Computed values

| formula | space group | functional | remark | E_f [eV/atom] | observed |
|---|---|---|---|---|---|
| terbium manganese sulfide TbMn2S4 | #66 | DFT (PBE) | - | -1.32 | - |
| Pb7SiC8 | #156 | optB88-vdW | - | 1.42 | - |
| CuCoAl2 intermetallic | #123 | revPBE | - | -0.39 | - |
| niobium vanadium tungsten carbide Nb3VWC5 | #160 | DFT (r2SCAN) | - | -0.47 | - |
| TaS | P63/mmc | SevenNet-0 (machine-learned potential) | - | -0.73 | - |
| BC2P | #17 | PW91 | - | 0.17 | - |
| InB2Sb3 | P-6m2 | PBE+D3(BJ) | - | 0.60 | - |
| CaMg2 | P63/mmc | MACE-MPA-0 (machine-learned potential) | - | -0.12 | formation enthalpy -39.4 kJ/mol (by acid solution calorimetry) |
| Hf3GeO8 | #25 | DFT (r2SCAN) | doubtful: it includes the strain energy of another functional's geometry | -3.26 | - |
| CdHg4SeTe4 | R-3m | DFT (LDA) | - | -0.13 | - |
| lanthanum scandium titanium oxide La2ScTiO6 | #225 | MACE-MPA-0 (machine-learned potential) | - | -3.44 | - |
| Zr2PbSiO8 | #119 | DFT (PBE) | doubtful: it includes the strain energy of another functional's geometry | -2.45 | - |
| PtMg2 | Fm-3m | optB88-vdW | - | -0.73 | PtMg2 (I4/mcm): formation enthalpy -195.6 kJ/mol (powder, 298 K, solution calorimetry in tin) |
| CuZnO2 | P3m1 | DFT (r2SCAN) | doubtful | -1.06 | - |
| half-Heusler HfNiSi | - | DFT (PBE) | - | -0.79 | - |
| tungsten hafnium carbide WHf4C5 | #166 | SevenNet-0 (machine-learned potential) | - | -0.81 | - |
| CdSnSTe | R3m | DFT (PBEsol) | - | -0.32 | - |
| Ge5S4Se | #139 | DFT (PBE) | - | -0.25 | - |
| SiO2 | P6522 | SevenNet-l3i5 (machine-learned potential) | - | -2.79 | SiO2 (phase not stated): formation enthalpy -910.9 kJ/mol (298.15 K, solid) |
| titanium molybdenum aluminum carbide Ti3Mo3Al2C4 | #156 | MACE-MPA-0 (machine-learned potential) | - | -0.51 | - |
| strontium yttrium ruthenate | #148 | AM05 | doubtful: it includes the strain energy of another functional's geometry | -2.52 | - |
| HfZr4TiN6 | Pm | DFT (r2SCAN) | doubtful: it includes the strain energy of another functional's geometry | -1.96 | - |
| zirconium molybdenum nitride ZrMoN2 | #187 | WC | - | -1.26 | - |
| ZnGa2S4 | Aem2 | DFT (PBE) | - | -0.73 | - |